Computed values

PBE gives Mg4ZrTiO8 (space group C2/m) a volume of 11.7 Å³/atom. PET-OMAD-S (machine-learned potential) gives Mg6LuSc intermetallic (space group P-6m2, hexagonal) a volume of 22.9 Å³/atom. r²SCAN gives rhombohedral LaMnO3 a volume of 12.0 Å³/atom. As measured, it has a volume of 11.60 Å³/atom (diffraction). PBEsol gives Ga5SbAs6 (space group P3m1, trigonal) a volume of 24.5 Å³/atom. SevenNet-0 (machine-learned potential) predicts that SnSb (space group F-43m) has a volume of 39.1 Å³/atom. Experiment gives SnSb (Fm-3m) a volume of 28.79 Å³/atom (diffraction). r²SCAN predicts that the sodium copper palladium fluoride Na4CuPdF8 (space group P-1, triclinic) (biaxially strained by +2.4% in the (001) plane) has a volume of 12.8 Å³/atom. PET-OMat-S (machine-learned potential) gives Ba3GeO5 (space group I4/mcm, tetragonal) (biaxially strained by +1% in the (001) plane) a volume of 18.2 Å³/atom. SevenNet-l3i5+D3(BJ) (machine-learned potential) gives W2SSe2Te (space group P3m1, trigonal) (P3m1 ordering, 9% unlike pairs) a volume of 20.2 Å³/atom. r²SCAN gives the mercury telluride HgTe (space group P3221, trigonal) a volume of 32.8 Å³/atom. When HgTe (F-43m) is measured, the volume is 33.70 Å³/atom (diffraction). PBE gives c-ZrO2 a volume of 11.1 Å³/atom. As measured, it has a volume of 10.99 Å³/atom (diffraction). PBEsol gives Mg3PAs (space group Cmme, orthorhombic) (biaxially strained by -2% in the (100) plane) a volume of 22.2 Å³/atom. PET-MAD-S 1.6+D3(BJ) (machine-learned potential) gives the zirconium titanium oxide ZrTiO4 (space group C2/m, monoclinic) (biaxially strained by -1.5% in the (001) plane) a volume of 12.6 Å³/atom. PET-MAD-S 1.6 (machine-learned potential) predicts that the strontium hafnium titanium oxide Sr2HfTiO6 (space group P4/mmm, tetragonal) has a volume of 12.9 Å³/atom. PET-OMat-S (machine-learned potential) predicts that gaspéite (NiCO3) (remark: not the ground state) has a volume of 9.3 Å³/atom. Measurements on it find a volume of 9.05 Å³/atom (diffraction). PBE gives MnFe4Pt2Ni3 intermetallic (space group Pm, monoclinic) (uniaxial [010] strain of +0.5%) a volume of 12.7 Å³/atom. PBE gives ZnAl2 intermetallic (space group P-3m1, trigonal) (biaxially strained by -3% in the (0001) plane) (remark: doubtful: the k-mesh, or the interpolation on it, may be too coarse) a volume of 15.5 Å³/atom. GFN1-xTB (tight binding) gives Ge3Si (space group P-4m2, tetragonal) a volume of 23.7 Å³/atom. PET-MAD-S 1.6 (machine-learned potential) gives Ca2ZnBi2 (space group Ibam) a volume of 29.9 Å³/atom. rigid-ion Morse (force field) predicts that the magnesium zinc oxide MgZn4O5 (space group I-4m2, tetragonal) (pressure: 2.5 GPa) has a volume of 11.6 Å³/atom. PBEsol predicts that the niobium molybdenum nitride NbMoN2 (space group P-6, hexagonal) has a volume of 10.9 Å³/atom. PBE gives gray As a volume of 22.6 Å³/atom. In experiments on it, the volume is 21.53 Å³/atom (diffraction). GFN1-xTB (tight binding) gives CuAu-ordered Ga2PAs (space group P-4m2, tetragonal) a volume of 23.2 Å³/atom. PBEsol predicts that the lanthanum nickel iodide La2Ni2I (space group P-6m2, hexagonal) has a volume of 24.9 Å³/atom. r2SCAN+D3(BJ) predicts that Bi5SbSe4Te5 (space group P3m1, trigonal) has a volume of 31.8 Å³/atom. PBEsol predicts that NbSiC2 (space group P3m1, trigonal) has a volume of 12.1 Å³/atom. GFN1-xTB (tight binding) gives face-centered cubic Pd (pressure: 5 GPa) a volume of 15.4 Å³/atom. As measured, Pd (Fm-3m) at ambient pressure has a volume of 14.71 Å³/atom (diffraction). PBE gives HfLi intermetallic (space group P-6m2, hexagonal) a volume of 20.7 Å³/atom. r²SCAN predicts that InS (space group Pnnm) (started as Pnnm) has a volume of 24.9 Å³/atom. Measurements on it find a volume of 23.29 Å³/atom (diffraction). AM05 gives the hafnium titanium silicide Hf3TiSi4 (space group Cmmm, orthorhombic) a volume of 17.9 Å³/atom. PET-OMat-S+D3(BJ) (machine-learned potential) gives GeSiO4 (space group Cmmm, orthorhombic) (biaxially strained by +3% in the (001) plane) a volume of 9.1 Å³/atom. PET-MAD-S 1.6 (machine-learned potential) gives TiVCo2Si2 (space group Pmn21) (+0.75% biaxial strain in the (001) plane) a volume of 12.3 Å³/atom. PBE gives PbHfO2S (space group Pmm2, orthorhombic) a volume of 17.6 Å³/atom.